First-principles data

## Zr₃N in P6₃22, hexagonal
PBEsol results
energy of formation: -1.03 eV/atom

## Li₂Ba₇Sn₂P₁₂O₄₀ in P-1, triclinic
PBEsol results
calculated smallest direct gap: 4.253 eV

## Ni8Si in I4/mmm
r2SCAN results
lattice constant a: 7.343 Å
lattice constant c: 3.491 Å
density: 8.780 g/cm³
mean distance to the nearest neighbour: 2.427 Å

## SnGeS₃, two-dimensional crystal, isotropic in-plane strain of +2%
PBEsol results
electron affinity: 3.91 eV

## MnIr2 in Cmcm
LDA results
remark: not the ground state; doubtful
density of states within about 0.2 eV of the Fermi level: 0.983 states/eV per atom

## sodium iron trifluoride in Cmcm, orthorhombic, +2% uniaxial strain parallel to [010]
PBEsol results
density of states within about 0.2 eV of the Fermi level: 0.615 states/eV per atom
spin polarisation near the Fermi level: -100 %
largest spin moment on one atom: 3.647 μB
energy relative to the unstrained cell: 0.630 meV/atom
uniaxial stress, positive in tension: 1.287 GPa
experiment: unstrained NaFeF3 (Pnma): ordered moment 4.242 μB (for Fe, powder neutron diffraction)

## Nb₃Sn₂ in P4/mbm, tetragonal
PET-OMat-S (machine-learned potential) results
volume: 20.2 Å³/atom

## C₁₁H₂₀N₂O₃ in P1, triclinic, pressurized to 2 GPa
PET-OMAD-S+D3(BJ) (machine-learned potential) results
volume: 7.2 Å³/atom
experiment: C11H20N2O3 (P1) at ambient pressure: volume 8.64 Å³/atom (298 K, diffraction)

## Sb2Se2Te in R-3m, +1% uniaxial strain along [0001]
r²SCAN+D3(BJ) results
calculated smallest direct gap: 0.637 eV

## Nb2MoReTe8 in P3m1
r²SCAN+rVV10 results
density of states within about 0.4 eV of the Fermi level: 0.406 states/eV per atom
spin polarisation near the Fermi level: -4.39 %
largest spin moment on one atom: 0.619 μB

## HfGeSe₄ in I4₁/a, tetragonal
SevenNet-l3i5 (machine-learned potential) results
shear modulus (Hill average): 22.11 GPa
Young's modulus (Hill average): 60.11 GPa
elastic constant C11: 102.8 GPa
elastic constant C12: 59.90 GPa
elastic constant C13: 52.30 GPa
elastic constant C33: 106.1 GPa

## PbRuO₃ in P2₁/m, monoclinic, pressurized to 4 GPa
HSE06+D3 results
calculated smallest direct gap: 1.116 eV
hole mass (harmonic mean over directions): 0.614 m_e

## CsCl-type ScRu
LDA results
density of states within about 0.2 eV of the Fermi level: 0.905 states/eV per atom
mean Fermi velocity: 5.314 10⁵ m/s

## Ti₅Ru₃ in Im-3m, cubic
r2SCAN results
bulk modulus: 190 GPa

## strontium indate in R-3m, rhombohedral
rev-vdW-DF2 results
shear modulus (Hill average): 31.37 GPa
Young's modulus (Hill average): 85.32 GPa
elastic constant C11: 124.9 GPa
elastic constant C12: 77.55 GPa
elastic constant C13: 83.90 GPa

## AgZnNbO₄ in I-4, tetragonal, under biaxial strain of +1.5% in the (001) plane
PBEsol results
calculated smallest direct gap: 2.503 eV

## CoPd₂ in C2/m, monoclinic, alternating spin-up and spin-down (010) planes
r2SCAN results
net moment: 0.00 μB/atom

## NiSc in Pm-3m, cubic
HSE06 results
calculated band gap: 0.00 eV

## Fe₆IrPdAl₈ in I4/mmm, tetragonal
TPSS results
density of states within about 0.4 eV of the Fermi level: 0.785 states/eV per atom
spin polarisation near the Fermi level: -52.20 %
largest spin moment on one atom: 0.844 μB

## SbAlB2P4 in P3m1
PBEsol results
energy of formation: -0.04 eV/atom

## Hf4Pt3Ag in Pm
rMS-RPBEl results
volume: 18.7 Å³/atom

## KTlO in C2/m, monoclinic, -3.6% uniaxial strain parallel to [010]
PET-OMat-S (machine-learned potential) results
volume: 24.4 Å³/atom
experiment: unstrained KTlO (C2/m): volume 23.41 Å³/atom (diffraction)

## Ge₅SnS₅Se in P3m1, trigonal, pressurized to 6 GPa
PBEsol results
volume: 18.6 Å³/atom

## YNiGe₂ in Cmcm, orthorhombic, under biaxial strain of +2% in the (010) plane
PBEsol results
density of states within about 0.2 eV of the Fermi level: 0.394 states/eV per atom
energy relative to the unstrained cell: 4.562 meV/atom
mean in-plane stress, positive in tension: 2.280 GPa